monoclinic ZrCS (C2/m), -2% biaxial strain in the (001) plane by AM05 => calculated band-gap energy 0.00 eV
monoclinic Zr$_3$Ge$_3$N$_8$ (C2), -1% biaxial strain in the (100) plane by B3LYP => calculated band-gap energy 3.16 eV
orthorhombic PdAuPb$_8$ (C222) by revPBE => calculated band-gap energy 0.00 eV
monoclinic InAlO$_3$ (C2/m), at 2 GPa by HSE06@PBE => calculated band-gap energy 4.11 eV
cubic MgZn$_3$S$_4$ (P$\bar{4}$3m), -1.5% biaxial strain in the (111) plane by HSE06@PBE => calculated band-gap energy 3.40 eV [experimental value: Zn0.75Mg0.25S (alloy, P63mc): band gap 3.95 eV (film, 300 K, optical transmission)]
t-hafnium oxide, +1% uniaxial strain along [001] by GW (G0W0@PBE) => calculated band-gap energy 6.10 eV [experimental value: unstrained HfO2 (phase not stated): band gap 5.8 eV (approximate)]
VSe2, sheet, +0.5% biaxial strain in its plane by HSE06 hybrid DFT (remark: not the ground state) => calculated band-gap energy 0.00 eV
cubic AlB$_3$N$_4$ (P$\bar{4}$3m), +1.5% uniaxial strain along [111] by PBEsol+D3(BJ) => calculated band-gap energy 3.36 eV
hexagonal MoWSe$_4$ (P$\bar{6}$m2), at 1.5 GPa by rev-vdW-DF2 => calculated band-gap energy 0.75 eV [experimental value: Mo0.5W0.5Se2 (monolayer, P63/mmc): optical gap 1.65 eV (monolayer, 12 K, photoluminescence)]
orthorhombic HfMoSi (Ima2) by WC => calculated band-gap energy 0.00 eV
HfTiO4 (I-4m2) by DFT (PBEsol) => calculated band-gap energy 2.23 eV [experimental value: HfTiO4 (orthorhombic, Pbcn): optical gap 3.42 eV (nanostructure, nanocrystalline sputtered film, allowed indirect transition, optical transmission)]
cubic cadmium pyrotantalate (Cd$_2$Ta$_2$O$_7$) (Fd$\bar{3}$m), +6.75% shear strain between [001] and [110] by HSE06@PBE => calculated band-gap energy 3.52 eV [experimental value: unstrained Cd2Ta2O7 (Fd-3m): band gap 3.35 eV]
cubic AlBiO$_3$ (Pm$\bar{3}$m), on the lattice of TiBiO3 by r2SCAN meta-GGA => calculated band-gap energy 1.55 eV
ilmenite-type magnesium metastannate (R$\bar{3}$) by revPBE => calculated band-gap energy 2.89 eV [experimental value: MgSnO3 (phase not stated): optical gap 3.38 eV (film, direct allowed, spray-deposited from 1:1 Mg:Sn solution, annealed at 500 C, Tauc plot)]
hexagonal cesium magnesium iodide (CsMgI$_3$) (P6$_3$/mmc), on the lattice of CsMnI3 by DFT-LDA => calculated band-gap energy 2.97 eV [experimental value: unstrained CsMgI3 (CsNiCl3 type, P63/mmc): band gap 4.8 eV (approximate value)]
tetragonal HfWO$_5$ (I4mm), at 4 GPa by r2SCAN meta-GGA => calculated band-gap energy 2.02 eV